First-principles data

GGA-PBEsol predicts that TiIrAuCu (Pmmm) (remark: without LO-TO splitting) has a highest zone-center phonon of 241 cm⁻¹.
HSE06 hybrid DFT gives MgZn5CdO7 (Cm) a calculated band gap of 2.3 eV.
r2SCAN meta-GGA gives CsLi2Cl2I (P2_1/m) a density of 3.007 g/cm³, a mean distance to the nearest neighbour of 2.569 Å, a lattice constant a of 7.654 Å, a lattice constant b of 6.045 Å, a lattice constant c of 8.580 Å and a β of the conventional cell of 106.6 °.
HSE06 hybrid DFT gives TaMnRu2 (P4/mmm) a magnetic moment of 1.0 μB per atom.
HSE06 hybrid DFT predicts that Rb2MgI3Cl (Immm) has a calculated band gap of 4.2 eV.
GLLB-SC gives SrMgZn2H7F (Amm2) a hole mass (harmonic mean over directions) of 0.790 m_e.
PET-OMat-S (machine-learned potential) gives Ca2LaSc (P4mm) (remark: without LO-TO splitting) a highest zone-center phonon of 180 cm⁻¹.
HSE06 hybrid DFT predicts that Nb2V3Al (R-3m) (+1.2% equibiaxial strain in (11-20)) has a volume of 15 Å³ per atom.
r2SCAN+D3(BJ) gives VTaCSe2 (P3m1) (+1.5% biaxial strain in the (11-20) plane, other dimensions held) (remark: without LO-TO splitting) a highest zone-center phonon of 581 cm⁻¹.
PBE0-1/3 gives GaAl2P2As (P3m1) (0.5 GPa) a calculated band gap of 3.3 eV.
r2SCAN+SOC gives TaHfSi (Fmmm) a formation energy of -0.7 eV per atom.
PET-OMat-S (machine-learned potential) gives MoPd3 (P6_3/mmc) an elastic constant C44 of 63.12 GPa, a Poisson's ratio (Hill average) of 0.338, a longitudinal speed of sound in a polycrystal of 5.263 km/s, a transverse speed of sound in a polycrystal of 2.604 km/s and an elastic Debye temperature of 351.8 K.
HSE06 hybrid DFT predicts that KAlO2 (potassium metaaluminate) (Pna2_1) has a volume of 15 Å³ per atom. In experiments on KAlO2 (Pbca), the volume is 14.35 Å³/atom (diffraction).
HSE06+D3(BJ) gives HfSnPt2Se8 (P2/m) (+2.4% uniaxial deformation along [100], cell otherwise fixed) a calculated band gap of 0.5 eV.
rev-vdW-DF2 gives CaSn2N2 (R-3m) a bulk modulus of 44 GPa.
HSE06+D3(BJ) gives InGaSSe (P3m1) (+1.5% biaxial strain in the (0001) plane, other dimensions held) a calculated smallest direct gap of 1.190 eV.